When N substituting for C in HfNbC2 (P3m1) (1 in 18) is calculated with PBE, the DOS within ~0.4 eV of EF is 0.425 states/eV per atom.

When orthorhombic Ta₂O₅(100) (Pmmn) (9.7 Å thick) is calculated with HSE06@PBE, the ionization potential (IP) is 7.4 eV.

When tetragonal Al₅Ni₄Pt (P4/mmm) is calculated with PBE (remark: doubtful: it includes the strain energy of another functional's geometry), the enthalpy of formation is -0.7 eV per atom.

When neutral antisite Nb on the S sublattice (Nb_{S}) in a sheet of NbS₂ (simulation box of 36 atoms) is calculated with r2SCAN, the separation of the outermost nuclei along the surface normal is 3.682 Å, the mean outward displacement of first-shell atoms from the defect site is 0.066 Å and the maximum displacement of a host atom from its unrelaxed position is 0.180 Å.

We ran PBE on cubic CoMoSi(110) (F4̄3m) (3.9 Å thick) and found that its WF is 4.6 eV.

When cubic LaMg₃ (Fm3̄m) is calculated with r2SCAN, the cell volume per atom is 26 Å³ per atom. When it is measured, the volume is 26.29 Å³/atom (diffraction).

We ran WC on zinc-blende GaAs(110) (10.1 Å thick) and found that its conduction band minimum below the vacuum level is 4.2 eV. Measurements on it find an electron affinity of 4.07 eV (single crystal, (110) face, photoelectric threshold minus gap).

We ran r2SCAN+rVV10 on a freestanding sheet of monoclinic SnTiS₄ (P2/m) (1 ML) and found that its enthalpy of formation is -1.0 eV per atom.